Crystal & Symmetry & Case & Theory & Remark & Result & measured \\
\hline
hexagonal InGaO$_{3}$ & P6$_{3}$/mmc, #194 & -1% biaxial strain in the (0001) plane & GGA-PBE & - & mean electron effective mass 0.20 m_e & - \\
WZ AlAs & - & -3% biaxial strain in the (10-10) plane & PBE0 & - & calculated smallest direct gap 2.811 eV & unstrained AlAs (zincblende, F-43m): smallest direct gap = 3.14 eV (300 K, transmission) \\
tetragonal Mn2Sb & P4/nmm & -2.4% biaxial strain in the (001) plane & GGA-PBE & - & density of states within about 0.4 eV of the Fermi level 0.822 states/eV per atom; largest spin moment on one atom 3.148 μB; energy relative to the unstrained cell 10.79 meV/atom; mean in-plane stress, positive in tension -4.708 GPa & unstrained Mn2Sb (P4/nmm): ordered moment = 2.1 μB (for Mn, site I, neutron diffraction) \\
hexagonal HfRhGe & P$\bar{6}$2m, #189 & +1.5% biaxial strain in the (0001) plane & GGA-PBEsol & - & volume 16.2 Å³/atom & - \\
rhombohedral SrPb$_{2}$Zr$_{2}$Nb$_{2}$O$_{12}$ & R$\bar{3}$m, #166 & - & GGA-PBEsol & - & density 6.662 g/cm³; mean distance to the nearest neighbour 2.123 Å; lattice constant a 5.767 Å; lattice constant c 27.58 Å; mean distance from the Pb site to its 12 nearest neighbours 2.867 Å & - \\
Zn4SeTe3 & Pm & - & LDA & doubtful: it includes the strain energy of another functional's geometry & formation energy -0.42 eV/atom & - \\
rhombohedral Al$_{3}$Ga$_{3}$WO$_{12}$ & R3, #146 & at 9 GPa & PET-OMat-S+D3(BJ) (machine-learned potential) & - & volume 9.3 Å³/atom & - \\
tetragonal YTaAg$_{3}$Ga$_{3}$ & P$\bar{4}$m2, #115 & +1% biaxial strain in the (110) plane & PET-OMAD-S (machine-learned potential) & - & volume 18.0 Å³/atom & - \\
monoclinic InB$_{2}$N$_{2}$P & Cm, #8 & - & PET-OMat-S (machine-learned potential) & without LO-TO splitting & highest zone-center phonon frequency 1442 cm-1 & - \\
rhombohedral CdHfBi$_{2}$ & R$\bar{3}$m, #166 & - & LDA & - & density of states within about 0.2 eV of the Fermi level 0.404 states/eV per atom; mean Fermi velocity 7.075 10⁵ m/s & - \\
monoclinic ordered Ga$_{1.5}$Al$_{0.5}$O$_{3}$ & Cm, #8 & -1% uniaxial strain along [001] & GFN1-xTB (tight binding) & - & volume 11.0 Å³/atom & - \\
hexagonal CaInAs & P6$_{3}$/mmc, #194 & - & PET-MAD-S 1.6 (machine-learned potential) & without LO-TO splitting & highest zone-center phonon frequency 201 cm-1 & - \\
trigonal TaCrAl$_{10}$ & P312, #149 & - & LDA & doubtful & density of states within about 0.4 eV of the Fermi level 0.346 states/eV per atom & - \\
trigonal MgAl$_{2}$SiO$_{6}$ & P$\bar{3}$m1, #164 & +1.5% biaxial strain in the (0001) plane & PBEsol+D3(BJ) & - & mean electron effective mass 0.45 m_e & - \\
6H-SiC & P63mc & - & HSE & - & calculated smallest direct gap 4.146 eV & SiC (3C, F-43m): smallest direct gap = 6.0 eV (298 K) \\
GeSiO4 & Cmmm & +1.5% uniaxial strain along [100], other dimensions held & GGA-PBEsol & - & energy relative to the unstrained cell 2.975 meV/atom; uniaxial stress, positive in tension 7.887 GPa & - \\
trigonal ordered In$_{0.5}$Al$_{0.5}$N & P3m1, #156 & - & PET-OMAD-S (machine-learned potential) & - & shear modulus (Hill average) 71.47 GPa; Young's modulus (Hill average) 186.5 GPa; elastic constant C11 253.5 GPa; elastic constant C12 114.8 GPa; elastic constant C13 94.05 GPa; elastic constant C33 325.1 GPa & - \\
orthorhombic BiP$_{3}$Se$_{2}$Te$_{4}$ & Imm2, #44 & - & r²SCAN & - & volume 25.9 Å³/atom & - \\
tetragonal PbZn$_{2}$PSb & P4mm, #99 & at 2 GPa & PW91 & - & density of states within about 0.2 eV of the Fermi level 0.402 states/eV per atom & - \\
trigonal Ti$_{2}$W$_{2}$AlC$_{3}$ & P3m1, #156 & +1.5% biaxial strain in the (0001) plane, other dimensions held & r²SCAN & - & density of states within about 0.4 eV of the Fermi level 0.289 states/eV per atom; energy relative to the unstrained cell 9.290 meV/atom; mean in-plane stress, positive in tension 8.183 GPa & - \\
monoclinic InGaS$_{3}$ & C2/m, #12 & -1% biaxial strain in the (100) plane & GGA-PBE & - & longest distance from Ga to its first shell of neighbours 2.334 Å; strain normal to the (100) plane 2.269 % & - \\
AgCrP$_{2}$Se$_{6}$ & - & 2D slab, +1.2% uniaxial strain in its plane, at right angles to a shortest lattice vector & HSE & - & electron affinity 4.26 eV & - \\
HfSSe & - & 2D slab, +1.6% uniaxial strain along a shortest lattice vector & r²SCAN & - & calculated band gap 1.06 eV & - \\
rhombohedral NaAg$_{4}$Bi$_{2}$ & R$\bar{3}$m, #166 & - & MACE-MPA-0 (machine-learned potential) & - & formation energy -0.05 eV/atom & - \\
orthorhombic Au$_{2}$O$_{3}$ & Fdd2, #43 & +0.8% uniaxial strain along [001] & AM05 & - & mean electron effective mass 0.95 m_e & - \\
trigonal TaZr$_{2}$CGe$_{2}$ & P3m1, #156 & - & PET-OMAD-S (machine-learned potential) & - & lowest optical phonon at the zone centre (negative if imaginary) -107.0 cm⁻¹ & - \\
hexagonal TaN & P6$_{3}$/mmc, #194 & - & LDA & - & elastic constant C13 201.2 GPa; elastic constant C33 717.6 GPa; elastic constant C44 245.2 GPa & - \\
GaAl2N3 & P3m1 & +1% biaxial strain in the (0001) plane, other dimensions held & GGA-PBE & - & hole mass (harmonic mean over directions) 0.718 m_e; energy relative to the unstrained cell 3.036 meV/atom; mean in-plane stress, positive in tension 4.535 GPa & - \\
alpha-Si$_{3}$N$_{4}$ & P31c, #159 & -2% uniaxial strain along [1-100] & GGA-PBEsol & - & volume 10.4 Å³/atom & unstrained Si3N4 (P31c): volume = 10.49 Å³/atom (diffraction) \\
trigonal BeZnTe$_{2}$ & P3m1, #156 & - & GGA-PBEsol & - & elastic constant C13 26.95 GPa; elastic constant C33 120.4 GPa; elastic constant C44 24.53 GPa; Poisson's ratio (Hill average) 0.269; longitudinal speed of sound in a polycrystal 4.139 km/s; transverse speed of sound in a polycrystal 2.329 km/s & - \\
cubic LiCuTi$_{4}$S$_{8}$ & F$\bar{4}$3m, #216 & - & SevenNet-l3i5 (machine-learned potential) & - & volume 18.3 Å³/atom & - \\
orthorhombic RuNbO$_{4}$ & Cmmm, #65 & - & BLYP & - & net magnetic moment 0.15 μB/atom & - \\